Calculated properties

Within r²SCAN+rVV10, MgZnTeSe [R3m] is found to have a modulus of rigidity (G) of 20 GPa and an elastic modulus (E) of 53 GPa. Within HSE06, Bi8In3Nb4WO28 [No. 1] is found to have a calculated VBM–CBM gap of 0.7 eV. In experiments on LiNbO3 (R-3), the volume is 11.26 Å³/atom (diffraction). ilmenite-type LiNbO3 [R-3] was studied in r²SCAN, where its V/N equals 11 Å³/atom. Within r²SCAN, V6PdGe [No. 200] is found to have a ρ_calc of 7.33 g cm⁻³, a formation energy with respect to competing phases of 28 meV atom⁻¹, a crystal binding energy relative to isolated atoms of 4.75 eV atom⁻¹ and a DOS at EF of 1.15 per eV per atom. Within r²SCAN+rVV10, NaYS4 [No. 125] is found to have a total magnetic moment per atom of 0.0 μB/atom. Within r²SCAN+rVV10, against HSE06's band edges, Na in an interstitial position in Sb2AsS2 [No. 12] is found to have a donor CTL below the CB minimum of 0.07 eV, an acceptor ionization energy ΔEA from the valence band edge of 0.57 eV and a trap depth of the deepest defect level, relative to the nearest band edge of 0.07 eV. Experiment gives Al6C3N2 (R-3m) a density of 3.076 g/cm³ (X-ray density, X-ray diffraction). Within r²SCAN, Al6C3N2 [No. 166] is found to have a ρ_calc of 3.04 g cm⁻³, a formation energy with respect to competing phases of 101 meV atom⁻¹ and a crystal binding energy relative to isolated atoms of 5.54 eV atom⁻¹. Within HSE06, Cu2ZnGeTe2S2 [C2] is found to have a calculated minimum direct band gap of 1.07 eV. Fe4Pt [No. 87] was studied in r²SCAN, where its V/N equals 13 Å³/atom. In the lab, Mg3V2O8 (Cmce) shows an optical gap of 3.85 eV (fundamental absorption boundary, optical absorption). Within HSE06, Mg3V2O8 [R-3m] is found to have a calculated minimum direct band gap of 5.00 eV. Within HSE06, AgBO2 [Cc] is found to have a total magnetic moment per atom of 0.0 μB/atom. Within r²SCAN+U, CuMg3V16O36 [No. 1] is found to have a calculated VBM–CBM gap of 0.5 eV.